Simulation summary

Within PET-OMat-S (machine-learned potential), monoclinic CrInO8V2 in C2/m ((001) in-plane biaxial strain of -3%) is found to have a volume per atom of 12.8 Å3/atom.
Within PBEsol, trigonal Al5Cu in P-3m1 (uniaxial [0001] strain of -4.5%) (remark: doubtful) is found to have a density of electronic states g(E) within roughly 0.4 eV on either side of the Fermi level of 0.337 states/eV per atom and a strain energy per atom of 5.977 meV per atom.
hexagonal Al2InN3 in P6_3mc (+1.12% shear, axes [1-100] and [0001]) was studied in HSE06@PBE, where its computed energy gap equals 2.44 eV.
SnGeSi2O8 in C2 was studied in LDA (remark: doubtful: it relaxed to a cell whose proportions differ from the given one's by over 8%), where its bulk elastic modulus equals 26 GPa.
Within PBEsol, rhombohedral S3SbSc in R3c (at a pressure of 0.5 GPa) is found to have a unit-cell parameter a of 6.704 Å, a cell length c of 17.46 Å, a crystallographic density Dx of 3.855 g/cm3, an average nearest-neighbor distance ⟨dNN⟩ of 2.546 Å and a mean distance d_avg of the 6 nearest atoms from the Sc site of 2.560 Å.
trigonal HfN3Ti2 in P-3m1 was studied in optB88-vdW, where its density of electronic states g(E) within roughly 0.2 eV on either side of the Fermi level equals 0.354 states/eV per atom.
Within HSEsol, Li4SrSe2I2 in P4/mmm (-1% uniaxial strain along [110]) is found to have a computed energy gap of 2.95 eV.
Within WC, a sheet of FINi is found to have a computed energy gap of 0.00 eV.
monoclinic In3Li5O4 in C2/m (at a pressure of 5 GPa) was studied in PBE, where its volume per atom equals 12.1 Å3/atom.
Within r2SCAN, YScAl2O6 in P-3m1 (on the lattice of YLuAl2O6) is found to have a me* of 0.42 m_0.
Within PBE+D3, rhombohedral AgBiF4 in R-3m is found to have a bulk elastic modulus of 67 GPa.
A sheet of SnO (tin monoxide) (in-plane uniaxial ε = +2.25%, ⊥ shortest lattice translation) was studied in LDA, where its E_vac − E_CBM equals 2.72 eV.
Within r²SCAN+SOC, rhombohedral C2TaY in R-3m is found to have a computed energy gap of 0.00 eV.
monoclinic Al6AsP4Sb in Cm was studied in HSE06@PBE, where its computed smallest direct gap equals 1.751 eV.
Within PBE, orthorhombic Fe2SiSn2 in Cmce is found to have a net magnetic moment μ of 0.69 μB per atom.
orthorhombic B2CoMnNi2 in Fmm2 was studied in PBE, where its volume per atom equals 8.9 Å3/atom.
Measurements on unstrained CsPbI3 (Pnma) find a volume of 44.39 Å³/atom (293 K, diffraction). Within SevenNet-l3i5 (machine-learned potential), CsPbI3 in I4/mcm (+2.4% uniaxial strain along [100]) is found to have a volume per atom of 51.1 Å3/atom.
tetragonal BrIK2 in P4/mmm was studied in r²SCAN+D4 (remark: without LO-TO splitting), where its highest phonon wavenumber at q = 0 (without LO–TO splitting) equals 142 cm-1.
orthorhombic MoSi6W2 in C222 (+4.5% shear, axes [001] and [010]) was studied in HSE06, where its computed energy gap equals 0.35 eV.
Within PET-MAD-S 1.6 (machine-learned potential), trigonal Al3NP2 in P3m1 is found to have a heat of formation of -0.71 eV atom⁻¹.
Within PBEsol, L12 Fe3Pt in Pm-3m is found to have a density of electronic states g(E) within roughly 0.2 eV on either side of the Fermi level of 1.154 states/eV per atom, a spin polarization near EF of -35.62 %, an isotropic shear modulus μ (Hill approximation) of 62.16 GPa, a Hill Young's modulus EH of 167.6 GPa, a C11 of 220.8 GPa and a C12 of 164.9 GPa.
cubic CdNi4O8Zn in F-43m was studied in PBE, where its density of electronic states g(E) within roughly 0.4 eV on either side of the Fermi level equals 0.503 states/eV per atom, its spin polarization near EF equals 83.37 % and its largest single-site spin moment (m_max) equals 0.757 μ_B.
Within r²SCAN+D3(BJ), orthorhombic AuClTe2 in Cmcm (uniaxial [100] strain of +1%) is found to have a strain energy per atom of 0.704 meV per atom and a uniaxial normal stress (compression negative) of 0.865 GPa.
tetragonal HgSe4SiZn in I-4 was studied in PW91, where its heat of formation equals -0.46 eV atom⁻¹.
rhombohedral Pb2S3SeSn2 in R3m was studied in r2SCAN (remark: doubtful: it includes the strain energy of another functional's geometry), where its heat of formation equals -0.55 eV atom⁻¹.
Within r2SCAN, LiAlO2 in R3m is found to have a computed smallest direct gap of 6.266 eV.
ilmenite-type potassium metaantimonate was studied in PBEsol (remark: doubtful: it includes the strain energy of another functional's geometry), where its heat of formation equals -1.72 eV atom⁻¹.
GaAlO3 in Cm (+2% biaxial strain in the (001) plane, other dimensions held) was studied in PBEsol, where its average nearest-neighbor distance ⟨dNN⟩ equals 1.844 Å, its smallest first-neighbour distance of oxygen equals 1.789 Å and its maximum distance from O to its first-shell neighbors equals 2.118 Å.
cubic C (carbon) in Fd-3m ((111) in-plane biaxial strain of +1%) was studied in non-SCC DFTB (tight binding), where its strain energy per atom equals 4.677 meV per atom and its mean biaxial stress (tension positive) equals 12.86 GPa.
Within PBE, orthorhombic CdPbSSe in Pmm2 (remark: doubtful: it includes the strain energy of another functional's geometry) is found to have a heat of formation of -0.45 eV atom⁻¹.
Within PBEsol, tetragonal Ge5OSe4 in I4/mmm (cell parameters taken from Sn5OSe4) is found to have an average nearest-neighbor distance ⟨dNN⟩ of 2.408 Å and an average Ge-site bond length (first coordination sphere) of 2.801 Å.
cubic CuFeMn4O8 in F-43m was studied in PBEsol, where its unit-cell parameter a equals 8.158 Å, its crystallographic density Dx equals 5.716 g/cm3 and its average nearest-neighbor distance ⟨dNN⟩ equals 1.932 Å.